First-principles data

| Compound | Space group | System | Functional | Remark | Result | measured |
|---|---|---|---|---|---|---|
| BiSbSe3 | - | ultrathin sheet | PBEsol+D3 | - | formation enthalpy -0.27 eV atom⁻¹ | - |
| Tl2O | - | ultrathin sheet | r2SCAN | - | formation enthalpy -0.66 eV atom⁻¹ | - |
| ordered Hf0.25Ti0.25Zr0.5N | Cm, monoclinic | 1 + 1 superlattice | r2SCAN | - | DOS near EF (about ±0.4 eV) 0.365 states/eV per atom | - |
| FeI2 | - | ultrathin sheet | rev-vdW-DF2 | - | lattice constant a 3.958 Å; mean distance to the closest neighbouring atom 2.803 Å; thickness between the outermost atoms 3.245 Å | - |
| rock-salt LiBr | Fm-3m | - | GW (G0W0@PBE) | - | calculated bandgap 7.13 eV | band gap 7.6 eV (NaCl structure) |
| NbYO4 | I-4m2, tetragonal | - | SevenNet-0 (machine-learned potential) | - | formation enthalpy -3.03 eV atom⁻¹ | - |
| Mg3Zn3SSe5 | Cm | 2 + 2 superlattice | LDA | - | hole effective mass (harmonic mean over directions) 0.375 m₀ | - |
| TaYSiGe | Pc, monoclinic | 2 + 2 superlattice | r2SCAN | - | DOS near EF (about ±0.4 eV) 0.322 states/eV per atom | - |
| ordered In0.5Al0.25Ga0.25N | Pm, monoclinic | 1 + 1 superlattice | PBEsol | - | density 6.094 g/cm^3; mean distance to the closest neighbouring atom 1.973 Å; lattice constant a 5.414 Å; b 3.316 Å; cell length c 5.803 Å; lattice angle β of the conventional cell 90.06 degrees | - |
| GaAlCO | R3m, rhombohedral | 1 + 1 superlattice | PBEsol | - | volume per atom 11.9 A^3/atom | - |
| SrSe2 | I4/mmm, tetragonal | - | PBEsol | - | formation enthalpy -1.24 eV atom⁻¹ | - |
| Mg3AsP | Cmme, orthorhombic | 1 + 1 superlattice | PBEsol | - | average electron effective mass 0.28 m₀ | - |
| wurtzite HgS | P6_3mc, hexagonal | - | r2SCAN | - | density 7.374 g/cm^3; mean distance to the closest neighbouring atom 2.569 Å; lattice constant a 4.201 Å; cell length c 6.854 Å; average distance from Hg to its 4 nearest neighbors 2.572 Å | HgS (alpha, P3121): density 8.1 g/cm³ (298 K) |
| Sc2CdSe4 | - | ultrathin sheet, two layers, parallel, Se over Sc | PBE+D3(BJ) | - | IP 5.45 eV | - |
| IrRu | P4/mmm, tetragonal | 3 + 3 superlattice | PBE+SOC | - | DOS near EF (about ±0.4 eV) 1.010 states/eV per atom | - |
| Co2AgZn | C2/m | - | WC | - | DOS near EF (about ±0.4 eV) 1.008 states/eV per atom; near-EF spin polarization -59.66 %; maximum local spin moment 1.481 μ_B | - |
| ZnSnSe2 | - | ultrathin sheet, two layers, turned 180°, Se over Se | PBE+D3 | - | interlayer binding energy of the bilayer 0.200 J m-2 | - |
| CsRbCu2S4 | Amm2 | 1 + 1 superlattice | r²SCAN+D3(BJ) | - | average electron effective mass 0.85 m₀ | - |
| ordered W0.5Mo0.5Se2 | P-6m2, hexagonal | - | r²SCAN+rVV10 | - | bulk modulus B 51 GPa | - |
| L12 PtFe3 | Pm-3m, cubic | - | rSCAN | doubtful: it includes the strain energy of another functional's geometry | formation enthalpy -0.13 eV atom⁻¹ | - |
| W2Ta | Fmmm, orthorhombic | - | PBE | - | DOS near EF (about ±0.4 eV) 0.477 states/eV per atom | - |
| MoSeTe | - | ultrathin sheet, two layers, turned 180°, Te over Se | vdW-DF | doubtful | IP 5.73 eV | - |
| Ti2LaKO6 | Pmm2, orthorhombic | - | PBE | doubtful | hole effective mass (harmonic mean over directions) 1.400 m₀ | - |
| Bi2S3 | - | ultrathin sheet, two layers, parallel, S over a deeper S | rev-vdW-DF2 | - | CBM depth below vacuum 5.54 eV | - |
| ordered Ba0.5Sr0.5PtAl | Pmm2, orthorhombic | 2 + 2 superlattice | PBE | - | DOS near EF (about ±0.4 eV) 0.638 states/eV per atom | - |
| HfZrNb2N4 | Pmm2 | 1 + 1 superlattice | PET-OMat-S (machine-learned potential) | - | Voigt–Reuss–Hill shear modulus 145.5 GPa; Hill-averaged Young's modulus 372.1 GPa; polycrystalline Poisson's ratio ν (Hill average) 0.278; polycrystalline P-wave velocity 7.118 km s⁻¹; shear sound speed (polycrystalline) 3.945 km s⁻¹; θD from elastic constants 582.1 K | - |
| hcp Hf | - | - | LDA | - | DOS near EF (about ±0.4 eV) 0.948 states/eV per atom; ħω_p (directional average) 4.138 eV; intraband plasma frequency ωp (E ∥ ab) 4.079 eV; intraband plasma frequency ωp (E ∥ c) 4.252 eV; direction-averaged ρλ 13.72 10⁻¹⁶ Ω m²; ab-plane ρ × λ 15.03 10⁻¹⁶ Ω m² | - |
| Pt3Co3MoFe | P-4m2, tetragonal | 1 + 1 superlattice | PBE | - | DOS near EF (about ±0.4 eV) 0.947 states/eV per atom; near-EF spin polarization -39.03 %; maximum local spin moment 2.965 μ_B | - |
| Co2FeAl | P4/mmm, tetragonal | - | LDA | - | magnetization M 1.17 μB per atom | Co2FeAl (Fm-3m): saturation moment per atom 1.317 μB |
| VMoTeSSe2 | P3m1, trigonal | 1 + 1 superlattice | rev-vdW-DF2 | - | magnetization M 0.14 μB per atom | - |
| CuNiPt | P3m1, trigonal | - | PBEsol | - | maximum local spin moment 0.556 μ_B | - |
| Al10WNb | P312, trigonal | 1 + 1 superlattice | LDA (VWN) | doubtful | DOS near EF (about ±0.4 eV) 0.313 states/eV per atom | - |